{"formula": "InGa2AlSb4", "sg": "P-42m", "case": "+2% biaxial strain in the (001) plane", "xc": "HSE06", "calculated lowest direct bandgap [eV]": 0.472, "ΔE vs. the undeformed cell [meV atom⁻¹]": 6.098, "⟨σ∥⟩ (tension positive) [GPa]": 1.565}
{"formula": "GeSe2O6", "sg": "P21/c", "case": "-1% biaxial strain in the (100) plane", "xc": "HSE06", "calculated lowest direct bandgap [eV]": 5.896, "measured": "unstrained GeSe2O6 (P21/c): band gap = 5.27 eV (powder, optical diffuse reflectance)"}
{"formula": "Bi2Sn2O7 (bismuth tin oxide)", "sg": "No. 12", "case": "at a pressure of 12 GPa", "xc": "HSE06", "calculated lowest direct bandgap [eV]": 2.745}
{"formula": "herzenbergite (SnS)", "case": "under biaxial strain of +1.5% in the (001) plane", "xc": "HSE06", "calculated lowest direct bandgap [eV]": 1.754, "ΔE vs. the undeformed cell [meV atom⁻¹]": 1.294, "⟨σ∥⟩ (tension positive) [GPa]": 0.535, "measured": "unstrained SnS (orthorhombic, Pnma): smallest direct gap = 1.3 eV (approximate)"}
{"formula": "ordered Na0.5Li0.5InSe2", "sg": "No. 82", "xc": "HSE06", "calculated lowest direct bandgap [eV]": 2.493}
{"formula": "SnF2Cl2", "sg": "P2/c", "case": "at 4.5 GPa", "xc": "HSE06+D3(BJ)", "calculated lowest direct bandgap [eV]": 3.965}
{"formula": "GaAlN2", "sg": "R3m", "case": "-0.5% uniaxial strain along [11-20]", "xc": "r2SCAN", "calculated lowest direct bandgap [eV]": 3.186}
{"formula": "Cd3Zn3S2Te4", "sg": "No. 8", "case": "under biaxial strain of +1.5% in the (001) plane", "xc": "AM05", "calculated lowest direct bandgap [eV]": 0.192}
{"formula": "ordered In0.6Al0.4P0.6As0.4", "sg": "No. 160", "xc": "r2SCAN0", "calculated lowest direct bandgap [eV]": 2.359}
{"formula": "Sc2Se3", "sg": "Pnma", "xc": "r2SCAN", "calculated lowest direct bandgap [eV]": 0.495, "measured": "Sc2Se3 (Fddd): band gap = 2.13 eV"}
{"formula": "PbMgC2O6", "sg": "No. 148", "xc": "HISS", "calculated lowest direct bandgap [eV]": 6.590, "harmonic mean of the directional hole effective masses [m0]": 2.083, "isotropic shear modulus μ (Hill approximation) [GPa]": 39.14, "Young's modulus (Voigt–Reuss–Hill average) [GPa]": 102.8, "second-order elastic constant C11 [GPa]": 198.4, "second-order elastic constant C12 [GPa]": 72.93}
{"formula": "FrNa2TaO4 (francium sodium tantalum oxide)", "sg": "No. 121", "xc": "r2SCAN", "calculated lowest direct bandgap [eV]": 3.969}
{"formula": "Rb2CsIrO6 (rubidium cesium iridium oxide)", "sg": "No. 225", "xc": "evGW0@PBEsol", "calculated lowest direct bandgap [eV]": 2.333, "median ħω of optical transitions [eV]": 4.506}
{"formula": "GeO2", "sg": "No. 46", "case": "under uniaxial strain of +2% in the [100] direction, other dimensions fixed", "xc": "HSE06", "calculated lowest direct bandgap [eV]": 5.700, "measured": "unstrained GeO2 (rutile, P42/mnm): band gap = 4.68 eV"}
{"formula": "LaAuSO2", "sg": "No. 4", "case": "under biaxial strain of -1.2% in the (001) plane", "xc": "rMGGAC", "calculated lowest direct bandgap [eV]": 1.901}
{"formula": "GaAl6BN8", "sg": "F-43m", "case": "at 1.5 GPa", "xc": "TASK", "calculated lowest direct bandgap [eV]": 4.522}